Ta2NiS5 (Cmcm): calculated and measured properties

Band gap
- lab: 0.3 eV (single crystal, 15 K, electronic Raman scattering)
- lab: 0.27 eV (orthorhombic layered Cmcm, single crystal, infrared spectroscopy)
- calculated, LAK, on the r2SCAN+rVV10 structure: 0.09 eV
- calculated, r2SCAN0: 1.39 eV
- calculated, r2SCAN+SOC: 0.00 eV
- calculated, PBE0: 1.24 eV
- calculated, r2SCAN with its own U and V, on the r2SCAN+rVV10 structure: 0.64 eV
- calculated, TASK, on the r2SCAN+rVV10 structure: 0.13 eV
- calculated, PBEsol with ACBN0's U's, on the HSE06 structure: 0.08 eV
- calculated, PBE+D3(BJ): 0.00 eV
- calculated, r2SCAN+D3: 0.00 eV
- calculated, r2SCAN: 0.00 eV
- calculated, rVV10: 0.00 eV
- calculated, HSE06: 0.43 eV
- calculated, PBE: 0.00 eV
- calculated, r2SCAN+rVV10, corrected for spin-orbit coupling: 0.00 eV

Highest zone-center phonon (calculated without LO-TO splitting)
- lab: 393 cm⁻¹ (the highest Raman-active mode, by Raman scattering, on a single crystal)
- lab: 392.6 cm⁻¹ (orthorhombic layered, single crystal, Raman spectroscopy)
- calculated, PET-OMAD-S+D3(BJ) (machine-learned potential): 412.7 cm⁻¹
- calculated, PBE+D3(BJ): 398.5 cm⁻¹